Computed values

Compound; Space group; System; Functional; Result; experimental value
W₂VSe₄Te₂; P3m1; -1% (0001) biaxial strain; HSE06+D3(BJ); net magnetization 0.11 Bohr magnetons per atom; -
YNbGe; I4/mmm; -; PET-MAD-S 1.6 (machine-learned potential); formation energy per atom -0.74 eV per atom; -
Ba₂ZnSO₆; R3̄m; -; hybrid DFT (HSE06); "density 6.286 g/cc; mean nearest-neighbour (NN) spacing 1.949 angstrom; a 5.596 angstrom; lattice parameter c 27.36 angstrom; average S-site bond length (6 nearest neighbors) 1.684 angstrom"; -
Ga₅As₄Sb; R3̄m; -; PET-OMAD-S (machine-learned potential); atomic volume 19.6 Å3/atom; -
Ge₃SiC₂; Imm2; at p = 5 GPa; DFT (r2SCAN); "longest Si–neighbour distance in the first coordination sphere 2.307 angstrom; ΔV/V_0 -4.145 %"; -
Sr₂Mn₃Sb₂O₂; I4/mmm; spins antiparallel between neighbouring (100) planes; DFT (r2SCAN); "density of electronic states g(E) within roughly 0.4 eV on either side of the Fermi level 0.262 states/eV per atom; largest single-site spin moment (m_max) 4.348 μ_B; ΔE vs. FM start -245.9 meV per Mn atom"; Sr2Mn3Sb2O2 (I4/mmm): ordered moment 3.4 μB (for Mn, 4 K, neutron powder diffraction)
NaSrHfNbO6; F-43m; -; hybrid DFT (HSE06); "a 8.043 angstrom; density 6.101 g/cc; mean nearest-neighbour (NN) spacing 2.152 angstrom"; -
Ca₃Mn₂N₄; C2/m; spins antiparallel between neighbouring (010) planes; DFT-PBEsol; atomic volume 12.8 Å3/atom; -
GaIn₃AlN₅; R3m; uniaxial strain ∥ [112̄0]: -2.25%, transverse dimensions constant; hybrid DFT (HSE06); calculated band-gap energy 1.12 eV; -
Pb₇S₅Se₂; R3̄m; -; DFT (r2SCAN); "a 4.266 angstrom; lattice parameter c 73.13 angstrom; density 7.646 g/cc; mean nearest-neighbour (NN) spacing 3.010 angstrom; distance from sulfur to the closest atom in its first coordination shell 2.992 angstrom; longest S–neighbour distance in the first coordination sphere 2.997 angstrom"; -
Ba₂Pd₆GaAs; R3̄m; -0.5% strain applied along the [0001] axis; DFT-PBEsol; "ΔE vs. the undeformed cell 0.117 meV atom⁻¹; σ (uniaxial, tension positive) -0.334 GPa"; -
KMgBiI₆; P312; +1.5% (0001) biaxial strain; hybrid DFT (HSE06); "a 7.859 angstrom; lattice parameter c 7.696 angstrom; density 4.170 g/cc; mean nearest-neighbour (NN) spacing 3.035 angstrom; distance from magnesium to the closest atom in its first coordination shell 2.943 angstrom; longest Mg–neighbour distance in the first coordination sphere 2.943 angstrom"; -